First-principles data

crystal & symmetry & system & theory & remark & result & lab value \\
\hline
polar orthorhombic (Pca21) ZrO2 with Y on 6.25% of the cation sites and Nb on 6.25% of the cation sites & - & (001) film at -2% biaxial strain, one quasi-random Zr28Y2Nb2O64 cell & DFT-r2SCAN & not checked against measurements & lattice constant a 5.187 Å; lattice constant b 4.979 Å; lattice constant c 5.174 Å & - \\
w-AlN with 12.5% of the cation sites occupied by Mg and 12.5% by Zr (dopants in fully substituted c-axis columns) & - & no applied stress or strain, modeled with an Al$_{36}$Mg$_6$Zr$_6$N$_{48}$ cell & DFT-HSE06 & not checked against measurements & lattice constant a 3.212 Å; lattice constant c 4.995 Å & - \\
polar orthorhombic (Pca21) Hf0.5Zr0.5O2 with La on 6.25% of the cation sites and F on 3.12% of the anion sites & - & stress-free, one quasi-random Hf15Zr15La2O62F2 cell & DFT (LDA) & not checked against measurements & lattice constant a 5.231 Å; lattice constant b 5.040 Å; lattice constant c 5.061 Å & - \\
rutile TiO$_2$ supercell (8 formula units) with 2 Sc and 2 Ta substituting for Ti atoms & - & lowest arrangement found, stress-free, space group Imma, the ideal rutile cell's axes a ≤ b & DFT (LDA) & not checked against measurements & lattice constant a 4.630 Å; lattice constant b 4.630 Å; lattice constant c 3.022 Å; volume per formula unit 32.39 Å³; largest deviation of a cell angle from 90° 0.6 degrees & - \\
Li2AuSn & F-43m & - & DFT-PBEsol & - & lattice constant a 6.438 Å & a = 6.438 Å (diffraction) \\
anatase TiO2 with 1 Zr for Ti in 8 formula units & - & (001) film at +2% biaxial strain, space group P2, the ideal anatase cell's axes a ≤ b & DFT-PBEsol & not checked against measurements & lattice constant a 3.872 Å; lattice constant b 3.872 Å; lattice constant c 9.459 Å; volume per formula unit 35.45 Å³; largest deviation of a cell angle from 90° 0.2 degrees & - \\
Pca2₁ Hf$_{0.5}$Zr$_{0.5}$O$_2$ & - & (111) film, in-plane biaxial strain -3%, a single quasi-random Hf$_{16}$Zr$_{16}$O$_{64}$ configuration & DFT-PBEsol & not checked against measurements & lattice constant a 5.171 Å; lattice constant b 4.985 Å; lattice constant c 5.011 Å & - \\
polar orthorhombic (Pca21) ZrO2 with Sc on 12.5% of the cation sites and F on 6.25% of the anion sites & - & stress-free, one quasi-random Zr28Sc4O60F4 cell & r2SCAN+rVV10 & not checked against measurements & lattice constant a 5.262 Å; lattice constant b 5.055 Å; lattice constant c 5.091 Å & - \\
wurtzite GaN with Sr on 25% of the cation sites and Sn on 25% of the cation sites & - & stress-free, one quasi-random Ga24Sr12Sn12N48 cell & DFT-HSE06 & not checked against measurements & lattice constant a 3.470 Å; lattice constant c 5.512 Å & - \\
rock salt-type GaN:Mg,Ti (4.17% Mg, 4.17% Ti, relative to all cations) & - & zero stress, one Ga$_{44}$Mg$_2$Ti$_2$N$_{48}$ special quasirandom structure (SQS) & DFT-PBEsol & not checked against measurements & lattice constant a 4.227 Å & - \\
wurtzite GaN with 33.3% Lu on the cation sublattice & - & (0001) film, in-plane biaxial strain +1%, a single quasi-random Ga$_{32}$Lu$_{16}$N$_{48}$ configuration & DFT (LDA) & not checked against measurements & lattice constant a 3.360 Å; lattice constant c 5.157 Å & - \\
orthorhombic Ba$_3$Hg$_{10}$In & Immm, No. 71 & cell setting with a < b < c & DFT-r2SCAN & - & lattice constant a 5.237 Å; lattice constant b 10.085 Å; lattice constant c 15.241 Å & - \\
zinc blende AlN with Sb on 16.7% of the cation sites & - & stress-free, one quasi-random Al40Sb8N48 cell & DFT-r2SCAN & not checked against measurements & lattice constant a 4.500 Å & - \\
perovskite SrHfO3 with 2 Sc for Hf and 1 O vacancy in 8 formula units & - & lowest arrangement found, stress-free, space group Pm, pseudocubic axes a ≤ b ≤ c & DFT-PBEsol & not checked against measurements & lattice constant a 4.060 Å; lattice constant b 4.065 Å; lattice constant c 4.072 Å; volume per formula unit 67.19 Å³; mean bond angle at the anions that join octahedra 156.8 degrees; largest deviation of a cell angle from 90° 0.3 degrees & - \\
wurtzite AlN with 41.7% Cr on the cation sublattice & - & zero stress, one Al$_{28}$Cr$_{20}$N$_{48}$ special quasirandom structure (SQS) & DFT (LDA) & not checked against measurements; an electronic state is unsure & lattice constant a 3.093 Å; lattice constant c 4.938 Å & - \\
orthorhombic LaNi$_5$P$_3$ & Cmcm, No. 63 & lattice constants a < c < b & DFT-r2SCAN & - & lattice constant a 3.616 Å; lattice constant b 11.624 Å; lattice constant c 11.453 Å & a = 3.642, b = 11.716, c = 11.494 Å (diffraction, on the paper's own axes) \\